{"compound": "MgCd₅Se₄Te₂", "space_group": "P3m1, no. 156", "method": "HSE06", "formation energy [eV per atom]": -0.8}
{"compound": "CaZnO₂", "space_group": "P3₁21, no. 152", "method": "BEEF-vdW", "volume [Å³ per atom]": 15}
{"compound": "ScPtGa", "space_group": "P6̄m2, no. 187", "method": "HSEsol+SOC", "volume [Å³ per atom]": 17}
{"compound": "TiMnRhGe", "space_group": "F4̄3m, no. 216", "method": "PET-OMat-S (machine-learned potential)", "longitudinal speed of sound in a polycrystal [km/s]": 6.164, "transverse speed of sound in a polycrystal [km/s]": 3.450, "elastic Debye temperature [K]": 481.5}
{"compound": "LuInSe₂", "space_group": "R3m, no. 160", "method": "N12", "formation energy [eV per atom]": -1.1}
{"compound": "Ta₂Pd", "space_group": "Fmmm, no. 69", "method": "vdW-DF3-opt1", "calculated band gap [eV]": 0.0}
{"compound": "Ni₂Ga₂Al", "space_group": "P3̄m1, no. 164", "system": "+1% biaxial strain in the (0001) plane", "method": "HSE12", "volume [Å³ per atom]": 14}
{"compound": "Ba₆SeSTe₄", "space_group": "C2/m, no. 12", "method": "optB86b-vdW", "remark": "doubtful: it includes the strain energy of another functional's geometry", "formation energy [eV per atom]": -2.0}
{"compound": "Zr₂TiCu", "space_group": "P4/mmm, no. 123", "method": "SOGGA", "volume [Å³ per atom]": 18}
{"compound": "CaMgSn", "space_group": "Pnma", "method": "LDA", "volume [Å³ per atom]": 25, "experiment": "volume = 26.68 Å³/atom (diffraction)"}
{"compound": "LaC", "space_group": "I4̄3m, no. 217", "method": "SevenNet-0 (machine-learned potential)", "formation energy [eV per atom]": 0.6}
{"compound": "titanium disulfide", "space_group": "P6₃mc, no. 186", "method": "vdW-DF3-opt2", "density of states within about 0.2 eV of the Fermi level [states/eV per atom]": 0.208}
{"compound": "TiW2C2", "space_group": "Immm", "method": "HSEsol+SOC", "volume [Å³ per atom]": 11}
{"compound": "GeSi3C3Sn", "space_group": "Amm2", "method": "HSE06", "formation energy [eV per atom]": 0.3}
{"compound": "Ru₄GeSi", "space_group": "P4/mmm, no. 123", "method": "PBEsol", "lowest optical phonon at the zone centre (negative if imaginary) [cm⁻¹]": 91.83}
{"compound": "BeAg₂SnS₄", "space_group": "I4̄2m, no. 121", "method": "PBEsol", "shear modulus (Hill average) [GPa]": 22.44, "Young's modulus (Hill average) [GPa]": 60.84, "elastic constant C11 [GPa]": 82.68, "elastic constant C12 [GPa]": 60.61, "elastic constant C13 [GPa]": 61.10}